DFT results

According to r2SCAN, Ba2SrTi3O9 in Pm, #6 (-1.2% isotropic strain within the (001) plane) has a longest Ba bond length in the first coordination shell of 2.934 angstrom and a lattice strain perpendicular to the (001) planes of 1.762 %.
At the PBE level, NbVO4 in I4_1md, #109 shows an average DOS within approximately ±0.4 eV of the Fermi level of 0.393 states/eV per atom, a spin polarization near the Fermi level of 80.20 % and a largest local spin magnetic moment μ_spin of 1.619 Bohr magnetons.
According to rSCAN, V2SSe2 in P-3m1, #164 (at a pressure of 4 GPa) has an average DOS within approximately ±0.2 eV of the Fermi level of 0.628 states/eV per atom, a spin polarization near the Fermi level of -35.65 % and a largest local spin magnetic moment μ_spin of 1.625 Bohr magnetons.
According to PBE, TaVN2 in P3m1, #156 has a density of 9.056 g/cm³, an average nearest-neighbor distance of 1.953 angstrom, a lattice parameter along the a axis of 3.317 angstrom, a unit-cell edge length c of 10.01 angstrom and an average V-site bond length (4 nearest neighbors) of 1.951 angstrom.
At the PBE level, ordered W0.5Mo0.5Al5 in P312, #149 ([11-20]–[1-100] shear strain: +2.25%) shows an average nearest-neighbor distance of 2.751 angstrom, a min. Mo–1NN distance of 2.745 angstrom and a longest Mo bond length in the first coordination shell of 2.868 angstrom.
According to SevenNet-l3i5 (machine-learned potential), Pt3PdSi4 in Pmc2_1, #26 (-1.5% axial strain in the [100] direction) has an atomic volume of 15.3 Å3/atom.
According to PBE, Al2B2N3P in P-6m2 (remark: doubtful) has an average DOS within approximately ±0.2 eV of the Fermi level of 0.099 states/eV per atom.
According to LDA, TiNbMo2 in C2/m, #12 ([001]–[010] shear strain: +4.5%) has a calculated E_gap of 0.00 eV.
At the PBEsol level, ordered SnS0.5Se0.5 in R-3m, #166 (-1.5% isotropic strain within the (11-20) plane) shows a lowest zone-center optical phonon frequency (negative if imaginary) of 32.93 cm⁻¹.
As measured, unstrained NiFe (alloy, Fm-3m) has an ordered moment of 2.6 μB (for Fe, neutron diffuse scattering). At the TPSS level, L10 NiFe (ε = +1.5% along [100], all other strain components zero) shows an average DOS within approximately ±0.2 eV of the Fermi level of 0.614 states/eV per atom, a mean Fermi speed of 4.869 10⁵ m/s, a spin polarization near the Fermi level of -41.74 % and a largest local spin magnetic moment μ_spin of 2.610 Bohr magnetons.
According to GLLB-SC, a nanosheet of GeSSe has a calculated Eg (direct) of 1.048 eV.
At the PBEsol level, MgZn2O3 in P3m1, #156 (ε = -3% along [1-100], all other strain components zero) shows an orientationally averaged effective hole mass (harmonic average) of 0.820 m₀, a ΔE vs. the undeformed cell of 7.199 meV/atom and a uniaxial tensile stress (negative in compression) of -6.159 GPa.
At the PBE level, MgCuSSe in P3m1 shows a lowest zone-center optical phonon frequency (negative if imaginary) of 64.93 cm⁻¹.
Experiment gives BP (F-43m) a = 4.55 Å (diffraction) and a density of 2.9 g/cm³ (cubic, 298 K). At the PBEsol level, cubic boron monophosphide shows a lattice parameter along the a axis of 4.521 angstrom, a density of 3.003 g/cm³, an average nearest-neighbor distance of 1.958 angstrom, a min. B–1NN distance of 1.958 angstrom and a longest B bond length in the first coordination shell of 1.958 angstrom.
According to PBE, a nanosheet of CoNbS4 (uniaxial strain εxx = +0.5%, x ∥ shortest lattice vector) has a lattice parameter along the a axis of 3.382 angstrom, a b lattice parameter of 5.377 angstrom, an average nearest-neighbor distance of 2.331 angstrom, a vertical distance between the top and bottom atoms of 3.058 angstrom, a min. S–1NN distance of 2.307 angstrom and a longest S bond length in the first coordination shell of 2.464 angstrom.
At the PET-OMat-S (machine-learned potential) level, ordered In0.5Ga0.5As0.5Sb0.5 in Pmm2, #25 shows a bulk modulus of 45 GPa.
According to PBEsol, BaMg2P2 in P-3m1, #164 has an orientationally averaged effective hole mass (harmonic average) of 0.337 m₀.
At the MACE-MPA-0 (machine-learned potential) level, ordered PbHf0.5Zr0.5O3 in I4/m, #87 shows an atomic volume of 14.4 Å3/atom.
According to PBE, ordered Ge0.2Si0.8 in R-3m, #166 (+1.5% axial strain in the [1-100] direction) has an atomic volume of 21.2 Å3/atom.
At the PET-MAD-S 1.6 (machine-learned potential) level, HfTaV4 in R-3m, #166 (remark: without LO-TO splitting) shows a highest phonon wavenumber at q = 0 (without LO–TO splitting) of 253 cm⁻¹.
According to PBE, Sn2GeSi4 in R3m, #160 has a lattice parameter along the a axis of 4.102 angstrom, a unit-cell edge length c of 71.73 angstrom, a density of 4.026 g/cm³, an average nearest-neighbor distance of 2.475 angstrom, a min. Sn–1NN distance of 2.558 angstrom and a longest Sn bond length in the first coordination shell of 2.754 angstrom.
Measurements on KFeS2O8 (C2/m) find a volume of 13.74 Å³/atom (diffraction). At the PBE+U level, yavapaiite (KFeS2O8) shows an atomic volume of 14.6 Å3/atom.
According to PBE, Y2Fe5Ni5 in Amm2 (+2% biaxial strain in the (001) plane) has a net spin moment of 1.15 μB/atom.
According to PBE, Ba2CaCr10Cd in Immm, #71 has an atomic volume of 21.4 Å3/atom.
According to PBE, TiGeSi in F222, #22 (+1.5% axial strain in the [001] direction) has a longest Si bond length in the first coordination shell of 2.844 angstrom and a mean ε_trans of -0.241 %.
Measurements on RuSi (P213) find a = 4.7 Å (cubic, T^4) and a density of 8.3 g/cm³ (cubic, T^4). At the PBE level, FeSi-type ruthenium monosilicide shows a lattice parameter along the a axis of 4.735 angstrom, a density of 8.080 g/cm³ and an average nearest-neighbor distance of 2.392 angstrom.
According to PBE, Ba2MnHgS4 in P4/mmm, #123 has an average DOS within approximately ±0.2 eV of the Fermi level of 0.239 states/eV per atom, a spin polarization near the Fermi level of -71.17 %, a Voigt–Reuss–Hill shear modulus of 10.91 GPa, an aggregate Young's modulus Y (VRH) of 28.21 GPa, an elastic stiffness c11 of 57.63 GPa and an elastic stiffness c12 of 3.80 GPa.
At the rSCAN level, KInS2 in R-3m (on the lattice of KLuS2) shows an orientationally averaged effective hole mass (harmonic average) of 0.734 m₀.
According to LAK, Ti2TaVC4 in C2/m, #12 (remark: doubtful: it includes the strain energy of another functional's geometry) has a heat of formation of -0.77 eV per atom.
At the PBE level, ZrMoN2 in P-3m1, #164 (+3% isotropic strain within the (11-20) plane) shows a lattice parameter along the a axis of 3.020 angstrom, a unit-cell edge length c of 6.005 angstrom, a density of 7.729 g/cm³, an average nearest-neighbor distance of 2.254 angstrom, a min. Mo–1NN distance of 2.226 angstrom and a longest Mo bond length in the first coordination shell of 2.238 angstrom.
At the PBEsol level, Y3Si6N11 in P4bm (-1.5% biaxial strain in the (110) plane) shows an orientationally averaged effective hole mass (harmonic average) of 1.521 m₀, a ΔE vs. the undeformed cell of 6.069 meV/atom and a mean in-plane stress σ∥ (positive = tensile) of -5.370 GPa.
At the PBEsol level, ordered Na0.5Li0.5CuSe in P4mm, #99 (+3% axial strain in the [001] direction) shows a calculated E_gap of 0.27 eV.